{"compound": "BaO6SnSrZr", "space_group": "I-4, No. 82", "method": "rigid-ion Morse (force field)", "remark": "doubtful: the cell and its end members may not have kept one structure", "formation energy referenced to the I4/m phases of Sr2ZrSnO6 and Ba2ZrSnO6 [meV per atom]": 6.531}
{"compound": "Ge4SSe3", "space_group": "Pm", "system": "Al substituting for Ge (site 3 of 4), 1 in 16", "method": "r²SCAN+rVV10", "calculated widest band gap in the vicinity of the Fermi level [eV]": 0.473, "calculated electronic gap between occupied and empty levels [eV]": 0.473, "experimental value": "GeS0.25Se0.75 (alloy, Pnma): band gap 1.27 eV (nanostructure, diffuse reflectance)"}
{"compound": "CoNiPd2 (110) surface", "space_group": "Pmm2, No. 25", "system": "8.5 Å thick film", "method": "r2SCAN", "near-Fermi-level density of states (DOS, window half-width ≈ 0.2 eV) [states/eV per atom]": 0.929, "spin polarisation near the Fermi level [%]": -70.26, "maximum spin magnetic moment on a single atom [Bohr magnetons]": 2.223}
{"compound": "MoSTe", "space_group": "Cm, No. 8", "system": "atomically thin sheet, number of layers: 1", "method": "HSE06@PBE", "remark": "doubtful", "electron affinity [eV]": 3.2}